We ran HSE06 on a Bi_Sn center (site 1 of 2) in Sn2GeSiO8 (space group Cmm2) (1 out of 8) (remark: doubtful) and found that its computed widest gap near the Fermi level is 0.917 eV and its net spin moment of the cell is 1 μB.
We ran LDA on a neutral V_P center (next to 2 Ga and 2 In) in ordered In0.2Ga0.8P (space group Imm2) (supercell of 30 atoms) and found that its computed widest gap near the Fermi level is 0.716 eV and its computed gap between filled and empty levels is 0.000 eV.
We ran HSE06@PBE on ordered Ga0.875Al0.125As (space group Pm) and found that its computed widest gap near the Fermi level is 1.326 eV and its computed gap between filled and empty levels is 1.326 eV.
We ran HSE06 on ordered Sc0.6In0.4N (space group C2/m) and found that its computed widest gap near the Fermi level is 2.567 eV and its computed gap between filled and empty levels is 2.567 eV.
When GaAl2N3 (alloy, P63mc) is measured, the band gap is 4.87 eV (film, optical transmittance and reflectance). When a neutral V_N center (next to 1 Al and 3 Ga) in GaAl2N3 (space group P3m1) (supercell of 24 atoms) is calculated with PBE0, the computed widest gap near the Fermi level is 2.040 eV and the computed gap between filled and empty levels is 0.000 eV.
When InGaAsBi (space group R3m) is calculated with PW91, the computed widest gap near the Fermi level is 0.222 eV and the computed gap between filled and empty levels is 0.027 eV.
When an Al_Si center (site 2 of 2) in ordered Si0.75Ge0.25O2 (space group Cmmm) (1 out of 6) is calculated with r2SCAN, the computed widest gap near the Fermi level is 4.852 eV and the computed gap between filled and empty levels is 0.000 eV.
As measured, GaAlO3 (alloy, R-3c) has a band gap of 6.45 eV (film, XPS energy-loss onset). When a Cl_O center (site 1 of 2) in GaAlO3 (space group R32) (1 out of 24) is calculated with PBEsol, the computed widest gap near the Fermi level is 3.506 eV and the computed gap between filled and empty levels is 0.000 eV.
When In4S5Se (space group C2) is calculated with HSE06 (remark: doubtful: the k-points may have missed a band edge, or a crossing of bands), the computed widest gap near the Fermi level is 1.223 eV and the computed gap between filled and empty levels is 1.223 eV.
In experiments on Si0.5Ge0.5 (alloy, amorphous), the optical gap is 1.45 eV (film, hydrogenated a-Si,Ge:H, about 50 at.% Ge, glow discharge, Tauc plot). We ran HSE06@PBE on ordered Si0.5Ge0.5 (space group P1) and found that its computed widest gap near the Fermi level is 1.191 eV and its computed gap between filled and empty levels is 1.191 eV.
We ran HSE06@PBE on BeBr2 (space group C2/c) and found that its computed widest gap near the Fermi level is 6.530 eV and its computed gap between filled and empty levels is 6.530 eV.
We ran PBEsol on a P_S center in a sheet of MoSSe (25% P doping) and found that its computed widest gap near the Fermi level is 1.410 eV and its computed gap between filled and empty levels is 0.000 eV.
Experimentally, Mg0.5Zn0.5O (alloy, P63mc) has a band gap of 4.5 eV (film). We ran PBEsol on a Cl_O center (next to 3 Mg and 1 Zn) in ordered Mg0.5Zn0.5O (space group R3m) (+3% biaxial strain in the (0001) plane (cubic {111}), 1 in 14 substituted) and found that its computed widest gap near the Fermi level is 1.482 eV and its computed gap between filled and empty levels is 0.000 eV.
Measurements on undoped NaBr (NaCl structure, Fm-3m) find a band gap of 7.5 eV. When a neutral O interstitial in rock-salt NaBr (space group Fm-3m) (32-atom cell) is calculated with PBE+D3, the computed widest gap near the Fermi level is 2.847 eV and the computed gap between filled and empty levels is 2.847 eV.
Experimentally, undoped Ta2O5 (phase not stated) has a band gap of 4.2 eV (300 K). We ran LDA on a Nb_Ta center in Ta2O5 (space group Cmmm) (1 out of 8) and found that its computed widest gap near the Fermi level is 1.971 eV and its computed gap between filled and empty levels is 1.971 eV.
When InGaSSe (space group P-6m2) is calculated with PBE+D3(BJ), the computed widest gap near the Fermi level is 0.726 eV and the computed gap between filled and empty levels is 0.726 eV.
When a neutral V_Al center (site 2 of 2) in InGaAl2N4 (space group Pm) (supercell of 32 atoms) is calculated with PBEsol, the computed widest gap near the Fermi level is 1.465 eV and the computed gap between filled and empty levels is 0.118 eV.
We ran GFN1-xTB (tight binding) on P substituting for Si (site 3 of 5) in GeSi5 (space group P2/m) (1 in 20) and found that its computed widest gap near the Fermi level is 0.309 eV and its computed gap between filled and empty levels is 0.000 eV.
We ran PW91 on GaAlN2 (space group P3m1) and found that its computed widest gap near the Fermi level is 3.155 eV and its computed gap between filled and empty levels is 3.155 eV.
In the lab, undoped SiC (F-43m) shows a band gap of 2.3 eV. We ran TASK on a P_C center in zinc blende SiC (1 out of 16) and found that its computed widest gap near the Fermi level is 1.129 eV and its computed gap between filled and empty levels is 0.000 eV.
When MnFe2O4 (Fd-3m) is measured, the band gap is 1.5 eV (nanostructure, 6 nm, diffuse reflectance). We ran PBE+U on MnFe2O4 (space group I41/amd) and found that its computed widest gap near the Fermi level is 0.408 eV and its computed gap between filled and empty levels is 0.408 eV.
As measured, Al2Se3 (Cc) has a band gap of 3.1 eV. When Al2Se3 (space group Cc) is calculated with PBEsol, the computed widest gap near the Fermi level is 1.828 eV and the computed gap between filled and empty levels is 1.828 eV.
When a neutral Al_In center (site 2 of 5) in In5AlN6 (space group P3m1) (supercell of 36 atoms) is calculated with r2SCAN, the computed widest gap near the Fermi level is 0.528 eV and the computed gap between filled and empty levels is 0.528 eV.
Measurements on GaP0.8As0.2 (alloy, F-43m) find a band gap of 2.06 eV (polycrystal, indirect, photovoltaic and luminescence). When ordered GaP0.8As0.2 (space group Cm) is calculated with PBEsol, the computed widest gap near the Fermi level is 1.405 eV and the computed gap between filled and empty levels is 1.405 eV.